DFT results

At the DFT (PBEsol) level, tetragonal potassium tetrafluoroargentate(II) (space group I4/mmm) (-0.75% equibiaxial strain in (110)) shows an electronic density of states near the Fermi level (within about 0.2 eV) of 0.402 states/eV per atom, a strain energy Es of 0.353 meV/atom and a mean in-plane normal stress in the tension-positive convention of -0.317 GPa.

According to DFT-LDA, orthorhombic rhenium molybdenum oxide Re₃MoO₁₂ (space group Cmmm) has a ΔEf of -2.03 eV atom⁻¹.

According to GFN1-xTB (tight binding), spinel LiTi₂O₄ (space group Fd-3m) (+4.5% equibiaxial strain in (001)) has an electronic density of states near the Fermi level (within about 0.4 eV) of 0.524 states/eV per atom, a strain energy Es of 12.52 meV/atom and a mean in-plane normal stress in the tension-positive convention of 4.671 GPa.

At the DFT-LDA level, orthorhombic titanium orthosilicate (space group Cmmm) shows a calculated minimum direct band gap of 0.961 eV.

According to DFT (PBEsol), cubic neodymium nickel carbide NdNi₃C (space group Pm-3m) (at 4.5 gigapascals) has an electronic density of states near the Fermi level (within about 0.2 eV) of 1.856 states/eV per atom, a spin polarisation near the Fermi level of 65.06 % and a maximum spin magnetic moment on a single atom of 2.883 Bohr magnetons.

According to HSE03, Cd8S5Se3 (space group P3m1) has a calculated E_gap of 1.47 eV.

According to B3LYP, Al2NP (space group P3m1) (+2% biaxial strain in the (0001) plane) has a calculated minimum direct band gap of 1.085 eV.

According to DFT (PBEsol), an isolated sheet of copper(II) oxide (constrained to the SnO lattice) has a work function φ of 4.96 eV.

According to PW91, tetragonal intermetallic LaMn₄Ga₈ (space group I4/mmm) has a calculated E_gap of 0.00 eV.

According to GFN1-xTB (tight binding), monoclinic indium gallium nitride InGaN₂ (space group Cm) (under +5.4% shear between [100] and [010]) has a strain energy Es of 4.526 meV/atom and a shear stress of 1.800 GPa.

At the DFT-LDA level, Ge5Si (space group P3m1) (remark: doubtful: the gap is so narrow that the bands may be crossed or inverted) shows a calculated E_gap of 0.12 eV.

According to DFT (PBE), L12 PdFe₃ has a lowest zone-center optical phonon frequency (negative if imaginary) of 160.7 cm^-1.

According to DFT-LDA, tetragonal zirconium oxide has an atomic volume of 10.9 A^3/atom. When it is measured, the volume is 11.13 Å³/atom (diffraction).

According to DFT (PBE), HfZr3S8 (space group Pmm2) (remark: doubtful: it includes the strain energy of another functional's geometry) has a ΔEf of -1.34 eV atom⁻¹.

According to DFT (PBEsol), Sc6NiTe2 (space group P-62m) has an atomic volume of 20.9 A^3/atom.

According to DFT (PBEsol), rock-salt lanthanum monotelluride (space group Fm-3m) has an atomic volume of 32.5 A^3/atom. When it is measured, the volume is 33.32 Å³/atom (diffraction).

According to rigid-ion Morse (force field), rhombohedral Mg₂GeSiO₆ (space group R3) has an atomic volume of 9.6 A^3/atom.

At the PBE+D3(BJ) level, trigonal W₂Se₃Te (space group P3m1) shows an atomic volume of 20.8 A^3/atom.

According to PBE+U, VCr3F12 (space group I4/mmm) has a net magnetization of 0.31 μB per atom.

At the DFT (PBEsol) level, an isolated sheet of GeTaVS₆ (+3% in-plane uniaxial strain perpendicular to the shortest lattice vector) shows a valence band maximum below the vacuum level of 5.60 eV.

According to PBE+U, TlMn4SbO9 (space group C2/m) has a maximum spin magnetic moment on a single atom of 4.010 Bohr magnetons.

At the DFT (PBEsol) level, hexagonal Cu₃PSb (space group P-6m2) (at 15 gigapascals) shows an atomic volume of 16.2 A^3/atom.

At the PET-OMAD-S (machine-learned potential) level, monoclinic SnGe₄SiN₈ (space group C2/m) shows a lowest zone-center optical phonon frequency (negative if imaginary) of 124.9 cm^-1.

At the DFT (PBEsol) level, Zr4WC5 (space group R-3m) shows an electronic density of states near the Fermi level (within about 0.2 eV) of 0.242 states/eV per atom.

According to DFT-LDA, cubic intermetallic YCd (space group Pm-3m) (constrained to the TmCd lattice) has a nearest-neighbor distance averaged over all atoms of 3.146 Å and a ⟨dNN⟩ (Y site, 8-fold coordination) of 3.146 Å.

According to DFT-LDA, monoclinic intermetallic NiAg₄ (space group C2/m) has a ΔEf of 0.16 eV atom⁻¹.

According to DFT (PBE), TiCoSi4 (space group Amm2) has an atomic volume of 13.2 A^3/atom.

According to r2SCAN meta-GGA, hexagonal intermetallic Gd₂Au₂GaBi (space group P-6m2) (remark: doubtful: it includes the strain energy of another functional's geometry) has a ΔEf of -0.68 eV atom⁻¹.

At the DFT (PBE) level, orthorhombic iron gallium nitride Fe₂GaN₃ (space group Imm2) (+2.4% equibiaxial strain in (100)) shows a distance from nitrogen to the furthest atom in its first coordination sphere of 2.034 Å and a strain perpendicular to the (100) plane of -1.831 %.

According to r2SCAN meta-GGA, orthorhombic intermetallic Pt₃Zn₃Sn₂ (space group Pmm2) (uniaxially strained by -2% along [100]) has a distance from tin to the furthest atom in its first coordination sphere of 3.047 Å and an average Poisson strain of 0.903 %.

According to PBE0@PBE, orthorhombic B₄PAs₂Sb (space group Pmm2) has a calculated E_gap of 1.97 eV.

According to SevenNet-0 (machine-learned potential), tetragonal CsSb₄F₁₃ (space group I-4) has an atomic volume of 18.5 A^3/atom. In experiments on CsSb4F13 (I4/m), the volume is 17.51 Å³/atom (diffraction).